First-principles data

In the lab, unstrained InS (orthorhombic, Pnnm) shows a smallest direct gap of 2.58 eV (single crystal, 10 K, optical absorption). With r²SCAN, we obtain for InS in Pnnm (+4.5% shear strain between [100] and [001]) a calculated smallest direct gap of 2.113 eV. Calculations on Ga₂BP₃ in #44 (biaxially strained by +3% in the (001) plane) with HSE06@PBE yield a calculated smallest direct gap of 1.879 eV. With GGA-PBEsol, we obtain for LaSiGeTaO₈ in #119 (biaxially strained by -0.75% in the (100) plane) a calculated smallest direct gap of 3.224 eV. Calculations on cubic perovskite CsCdF3 in Pm-3m with GLLB-SC yield a calculated smallest direct gap of 7.528 eV.